Simulation summary

ordered Hf0.25Ti0.75O2 (Cm, #8), sheared by +4.5% between the [100] and [010] axes / GGA-PBE / calculated smallest direct gap 3.022 eV
WMoN2 (P3m1) / PET-MAD-S 1.6 (machine-learned potential) / volume 11.8 Å³ per atom
ordered Sn0.5Si0.5O2 (Cmmm, #65), fixed TiSiO4 cell / GW (G0W0@LDA) / calculated smallest direct gap 5.952 eV
SnSb2S2Te2, two-dimensional structure, strained -1% along both in-plane axes / HSE06@PBE (remark: doubtful) / ionization energy 4.52 eV
wolframite WNiO4, +0.75% (001) biaxial strain / r²SCAN / magnetic moment 0.33 μB per atom
GeSi3 (R3m) / SCAN (remark: without LO-TO splitting) / highest zone-center phonon 504 cm⁻¹; vs measured: Si0.75Ge0.25 (diamond-type random alloy, Fd-3m): highest zone-centre phonon 502 cm⁻¹ (film, 300 K, Raman scattering)
L10 FeNi, relaxed from P4/mmm / PET-OMat-S (machine-learned potential) / energy relative to the CuPt type structure -56.36 meV/atom
CdTe (P63/mmc, #194) / LDA / formation energy -0.21 eV per atom; vs measured: CdTe (zincblende, F-43m): formation enthalpy -22.1 kcal/mol, or -0.479 eV/atom
AlGaInSb3 (P3m1, #156) / mBJ / calculated band gap 0.51 eV
LiMgNiF6 (P-31c) / PBE+U / lattice constant a 4.971 Å / lattice constant c 8.924 Å
ordered Hf0.5Zr0.5O2 (Pc, #7), +2% strain applied along the [010] axis / LDA / calculated band gap 3.81 eV
cubic perovskite CoLaO3 / HSEsol (remark: doubtful) / magnetic moment 0.00 μB per atom; vs measured: CoLaO3 (phase not stated): saturation moment per atom 0.14 μB (film, 10 K, epitaxially strained on LSAT(111))